First-principles data

## Ce2H(NH2)N2 (Pm)
r2SCAN+rVV10 results
Debye mean of the sound speeds: 3.07 km/s
highest sound speed in any direction: 5.89 km/s
lowest sound speed in any direction: 2.23 km/s
acoustic impedance of a polycrystal: 29.0 MRayl
least lattice thermal conductivity at 300 K by Cahill's model: 1.01 W/(m K)

## SrBe2Si2O7 (Pmn21), (110) surface
r2SCAN results
surface energy: 1.0 J/m2

## BaCoN (Cmcm)
r2SCAN+rVV10 results
computed band gap: 0.0 eV

## Si: silicon with 1 Cu, 1 Si and 2 H added, in charge state +1, structure 19c7e7
Our DFT code (PBEsol) results
energy from the start: -1.63 eV

## Cs2PdI2Cl4 (I4/mmm), (213) surface
r2SCAN+rVV10 results
surface energy: 0.2 J/m2

## four-coordinate H with Ge and Al neighbors in Y2O3 (Δμ(O) = −4 eV)
VASP (PBEsol, Makov-Payne) results
relaxation energy of the first electron: 1.42 eV
optical depth of the first electron: 2.84 eV
correlation energy U: -0.715 eV

## K2ZnBr4 (potassium tetrabromozincate) (P21/m)
r2SCAN results
net moment: 0.0 μB/atom

## defect formed in the 4H polytype of SiC by removing 3 Si and inserting 1 Al and 3 C (geometry 881572)
Our DFT code (PBEsol) results
energy from the start: -1.12 eV

## portlandite slaked lime
r2SCAN+rVV10 results
volume: 10 Å³/atom
experiment: volume = 11.04 Å³/atom (diffraction)

## LuZrTe (P4/nmm), (001) slab
r2SCAN+rVV10 results
surface energy: 1.5 J/m2

## Rb2Sn2O3 (Pmn21)
r2SCAN+rVV10 results
net moment: 0.0 μB/atom

## Ba2CaC6O6N6 (R-3)
r2SCAN results
volume: 12 Å³/atom
experiment: volume = 12.32 Å³/atom (153 K, diffraction)

## UAl4 (Imma)
r2SCAN results
energy of formation: -0.2 eV/atom
experiment: formation enthalpy = -130.6 kJ/mol (orthorhombic, 298 K)

## TiAl3-type TaGa3
r2SCAN results
volume: 16 Å³/atom
experiment: volume = 16.05 Å³/atom (diffraction)

## ZrSn3O8 (P2)
HSE06 results
computed least direct gap: 4.24 eV

## CsCdP3O9 (Pnma)
a hybrid's calculation of manganese's light (HSE06 ΔSCF on r2SCAN+U's structure, scaled to measurement) results
energy of Mn²⁺'s emission: 2.30 eV